Computed values

We ran HSE06 hybrid DFT on CaCuZnGe2 (I-4m2) and found that its theoretical E$_g$ is 0.0 eV.
When trigonal Hf$_2$TiSSe$_5$ (P3m1) is calculated with LDA+SOC, the theoretical E$_g$ is 0.0 eV.
When triclinic C$_{20}$H$_{16}$Br$_2$ (P$\bar{1}$) is calculated with r²SCAN+D3(BJ), the theoretical E$_g$ is 3.2 eV.
We ran evGW@r²SCAN on Al4Si3GeO14 (R-3m) (on the lattice of Sc4Si3GeO14) and found that its theoretical E$_g$ is 5.0 eV.
When rhombohedral Ti$_3$In$_2$ (R$\bar{3}$m) is calculated with DFT (PBEsol), the theoretical E$_g$ is 0.0 eV.
We ran HSE06 hybrid DFT on hexagonal Mg$_2$CoSn (P6$_3$/mmc) (+0.5% (0001) biaxial strain) and found that its theoretical E$_g$ is 0.0 eV.
When MgNb2O6 (P-31m) is calculated with DFT (PBEsol), the theoretical E$_g$ is 3.2 eV. Experimentally, MgNb2O6 (Pbcn) has an optical gap of 4.2 eV (single crystal, 15 K, optical absorption edge).
When Rh2Pt4In7Sn (Pm) (+1.6% uniaxial strain along [100], other dimensions held) is calculated with HSE06 hybrid DFT, the theoretical E$_g$ is 0.0 eV.